DFT results

We ran mBEEF on Fe3Sn2 (space group R-3m) (-1.5% biaxial strain parallel to (0001)) and found that its magnetization M is 1.32 Bohr magnetons per atom. When unstrained Fe3Sn2 (R-3m) is measured, the net moment is 1.18 μB/atom (roughly, at 5 K). We ran vdW-DF2 on Ba2LuRuO6 (space group P4/mmm) (lattice parameters set to Sr2LuRuO6 values) and found that its magnetization M is 0.25 Bohr magnetons per atom.